DFT-LDA predicts that AlB2-type ScB₂ (-1.5% uniaxial strain along [0001]) has a V/N of 9.5 Å3/atom. Measurements on unstrained ScB2 (P6/mmm) find a volume of 10.08 Å³/atom (diffraction).
GGA-PBEsol predicts that the potassium lithium iridium chloride K₂LiIrCl₆ (I4/m) (remark: without LO-TO splitting) has a highest optical phonon frequency at Γ of 334 cm⁻¹.
PET-OMat-S (machine-learned potential) predicts that stannite Cu₂ZnSnS₄ (+1.5% uniaxial strain along [100]) has a wavenumber of the lowest-lying optical phonon at the Brillouin zone centre (negative if imaginary) of 72.54 cm⁻¹.
HISS gives ordered Sn₀.₂₅Ge₀.₇₅Se₀.₅Te₀.₅ (Cm) (remark: doubtful: it relaxed to a cell whose proportions differ from the given one's by over 8%) a V/N of 27.0 Å3/atom.
GGA-PBEsol gives intermetallic NiIr₇ (Fm3̄m) an electronic density of states near the Fermi level (within about 0.2 eV) of 1.095 states/eV per atom, a spin polarisation near the Fermi level of 1.62 %, a Hill shear modulus of 206.9 GPa, a Hill Young's modulus EH of 521.3 GPa, a C11 of 568.2 GPa and a C12 of 257.7 GPa.
r²SCAN gives Sc₂CF₂ (P3̄m1) a calculated density of 3.700 g cm⁻³, a mean nearest-neighbour (NN) spacing of 2.213 Å, an a-axis lattice constant of 3.291 Å and a mean bond length between the Sc site and its 7 nearest neighbours of 2.357 Å.
r²SCAN predicts that intermetallic PtFe₃ (R3̄m) has a wavenumber of the lowest-lying optical phonon at the Brillouin zone centre (negative if imaginary) of 59.86 cm⁻¹.
r²SCAN gives RbSbTe₂ (R3m) a hole eff. mass (directional harmonic avg.) of 1.023 m_e.
r²SCAN predicts that intermetallic Hf₂VAu (P4/mmm) (on the lattice of Ti2VAu) has an electronic density of states near the Fermi level (within about 0.2 eV) of 0.870 states/eV per atom, an average vF of 3.919 10⁵ m/s, a Drude ħω_p (rms average over x, y and z) of 5.508 eV, an intraband plasma energy for polarisation parallel to the basal plane of 5.729 eV, an unscreened plasma frequency along c of 5.037 eV and a direction-averaged ρλ of 7.852 10⁻¹⁶ Ω m².
GGA-PBEsol gives the cadmium mercury zinc selenide CdHgZnSe₃ (P3m1) a heat of formation of -0.45 eV per atom.
r²SCAN predicts that Cs2Rb2Li2BiSb (Pm) has a V/N of 42.4 Å3/atom.
HSEsol predicts that the tin selenide SnSe₂ (P4̄m2) has a calculated band gap of 1.03 eV. As measured, SnSe2 (1T layered hexagonal (trigonal), P-3m1) has a band gap of 1.0 eV (optical absorption).
r²SCAN gives ordered PbCdS₀.₅Se₁.₅ (Pm) (+2.4% shear strain between [001] and [010]) an energy relative to the unstrained structure of 1.003 meV/atom and a τ of 0.527 GPa.
BEEF-vdW predicts that NbRuCo2 (P4/mmm) has a V/N of 13.1 Å3/atom.
r²SCAN predicts that YLuO3 (Pnma) (+3% biaxial strain in the (001) plane) has a static k value of 43.1.
HSE predicts that Ag₃NbSeTe₃ (R3m) has a calculated smallest direct gap of 0.766 eV.
DFT-LDA gives the cadmium arsenide CdAs₂ (I4₁22) (+0.8% uniaxial strain along [001]) an energy relative to the unstrained structure of 0.287 meV/atom and a uniaxial stress (tension positive) of 0.514 GPa.
CHGNet 0.3.0 (machine-learned potential) predicts that LaPdSn (P-62m) (+4.5% uniaxial strain along [11-20], other dimensions held) has an energy relative to the unstrained structure of 10.89 meV/atom and a uniaxial stress (tension positive) of 3.026 GPa.
r²SCAN gives B₃N₂As (P3m1) (at 8 GPa) a resistivity ρ at 300 K of 21.9 uOhm cm.
GGA-PBEsol gives rutile MgF₂ (P4₂/mnm) (+3% shear strain between [001] and [110]) an energy relative to the unstrained structure of 1.631 meV/atom and a τ of 1.589 GPa.
HSE gives MgHfCuZn (F-43m) an electronic density of states near the Fermi level (within about 0.2 eV) of 0.325 states/eV per atom and an average vF of 7.918 10⁵ m/s.
r²SCAN predicts that HfNbC2 (R-3m) (+3% biaxial strain in the (11-20) plane) has an electron-phonon coupling parameter of 0.838 and an electronic mean free path at T = 300 K of 3.427 nm.
OFR2 gives intermetallic Ti₄Co₇Ni (P2/m) a calculated band gap of 0.00 eV.
PET-MAD-S 1.6+D3(BJ) (machine-learned potential) gives BaRaSe2 (P4/mmm) (1 + 1 superlattice) a heat of formation of -2.32 eV per atom.